When TiIr2In (space group P4/mmm) is calculated with GGA-PBEsol (remark: without LO-TO splitting), the highest Γ-point phonon frequency is 298 cm⁻¹.
When orthorhombic V₃C (space group Cmcm, #63) is calculated with PET-MAD-S 1.6 (machine-learned potential) (remark: without LO-TO splitting), the highest Γ-point phonon frequency is 614 cm⁻¹.
When tetragonal Fe₄Mn (space group I4/mmm, #139) is calculated with PET-OMat-S (machine-learned potential) (remark: without LO-TO splitting), the highest Γ-point phonon frequency is 288 cm⁻¹.
When monoclinic W₂TaZrC₄ (space group P2₁/m, #11) is calculated with PET-OMAD-S (machine-learned potential) (remark: without LO-TO splitting), the highest Γ-point phonon frequency is 725 cm⁻¹.
We ran GGA-PBEsol on trigonal SnV₂O₆ (space group P3̄1m, #162) (remark: without LO-TO splitting) and found that its highest Γ-point phonon frequency is 638 cm⁻¹.
We ran GGA-PBEsol on Pd2Ag5 (space group C2/c) (remark: without LO-TO splitting) and found that its highest Γ-point phonon frequency is 192 cm⁻¹.
When TiMo2 (space group P-3m1) is calculated with GGA-PBEsol (remark: without LO-TO splitting), the highest Γ-point phonon frequency is 255 cm⁻¹.
When rhombohedral AlCoTi₂ (space group R3m, #160) is calculated with MACE-MPA-0 (machine-learned potential) (remark: doubtful: it relaxed to a cell whose proportions differ from the given one's by over 8%; without LO-TO splitting), the highest Γ-point phonon frequency is 263 cm⁻¹.
We ran GGA-PBEsol on rhombohedral CsICl₆ (space group R3̄m, #166) (remark: without LO-TO splitting) and found that its highest Γ-point phonon frequency is 279 cm⁻¹.
We ran rVV10 on trigonal Al₂Mg₂Se₃Te₂ (space group P3̄m1, #164) (remark: without LO-TO splitting) and found that its highest Γ-point phonon frequency is 438 cm⁻¹.
We ran PET-OMat-S (machine-learned potential) on orthorhombic NiFeTi₄ (space group Cmmm, #65) (remark: without LO-TO splitting) and found that its highest Γ-point phonon frequency is 320 cm⁻¹.
When Ba2SrSb2 (space group P-3m1) is calculated with GGA-PBEsol (remark: without LO-TO splitting), the highest Γ-point phonon frequency is 119 cm⁻¹.
When rhombohedral NaK₄At₅ (space group R3̄m, #166) is calculated with GGA-PBEsol (remark: without LO-TO splitting), the highest Γ-point phonon frequency is 137 cm⁻¹.
We ran MEAM (force field) on FeCo3Ni2 (space group C2/m) (remark: without LO-TO splitting) and found that its highest Γ-point phonon frequency is 311 cm⁻¹.
When tetragonal zirconium germanate (space group I4₁/amd, #141) is calculated with GGA-PBEsol (remark: without LO-TO splitting), the highest Γ-point phonon frequency is 882 cm⁻¹. When ZrGeO4 (I41/a) is measured, the highest zone-centre phonon is 802 cm⁻¹ (powder, Raman spectroscopy).
We ran PET-MAD-S 1.6 (machine-learned potential) on trigonal InTiHfN (space group P3̄m1, #164) (remark: without LO-TO splitting) and found that its highest Γ-point phonon frequency is 544 cm⁻¹.